DFT results

| Compound | Space group | System | Functional | Remark | Result | expt. |
|---|---|---|---|---|---|---|
| CaMgCl4 | C2/m | +2% uniaxial strain along [010], other dimensions held | PBE+D3 | - | computed lowest direct bandgap 4.552 eV | - |
| SnSiO4 | Pmma, No. 51 | under an applied pressure of 3 GPa | r2SCAN meta-GGA | - | electron band mass 0.57 m0 | - |
| CuPbAs | P4_2/mmc, No. 131 | - | GGA-PBEsol | - | volume per atom 26 Å³ per atom | - |
| In2AlPAs2 | I-4m2 | - | GGA-PBE | - | unit-cell parameter a 4.209 Å; c-axis length 17.87 Å; calculated density 4.590 g cm⁻³; average distance from each atom to its closest neighbor 2.542 Å | - |
| Ge2SiN4 | R3m, No. 160 | under biaxial strain of +0.75% in the (0001) plane | GGA-PBE | - | volume per atom 10 Å³ per atom | - |
| fcc gold | - | - | DFT-LDA | - | DOS within ~0.2 eV of EF 0.272 states/eV per atom; average Fermi velocity 13.85 10⁵ m/s; G_VRH 30.41 GPa; E_VRH 86.64 GPa; elastic constant C11 207.8 GPa; elastic constant C12 182.9 GPa | shear modulus = 27 GPa (polycrystal, pure, annealed), Young's modulus = 78 GPa (isotropic), C11 = 186 GPa (single crystal, 298 K, adiabatic), C12 = 164.5 GPa (single crystal) |
| Sr3HfZr2O9 | P4/mmm, No. 123 | - | SevenNet-0 (machine-learned potential) | - | formation enthalpy -3.3 eV atom⁻¹ | - |
| Sn2Cu | I4/mmm, No. 139 | - | PET-OMAD-S (machine-learned potential) | - | volume per atom 21 Å³ per atom | - |
| InGaAl2O6 | R3, No. 146 | R3 chemical order, 62% hetero-pairs | MS2 | doubtful: it includes the strain energy of another functional's geometry | energy measured from that of the R3 ordering with an unlike-pair fraction of 25% 8.284 meV/atom | - |
| GaS (gallium(II) sulfide) | - | atomically thin sheet, using the GaSe cell parameters | HSE06 hybrid DFT | - | computed lowest direct bandgap 2.317 eV | - |
| GeSc2Se2Te2 | I-4m2 | +2% biaxial strain in the (001) plane | r2SCAN meta-GGA | - | electron band mass 0.54 m0 | - |
| ZrSiTe (zirconium silicon telluride) | P4/nmm, No. 129 | - | PET-OMat-S+D3(BJ) (machine-learned potential) | - | volume per atom 20 Å³ per atom | volume = 21.66 Å³/atom (295 K, diffraction) |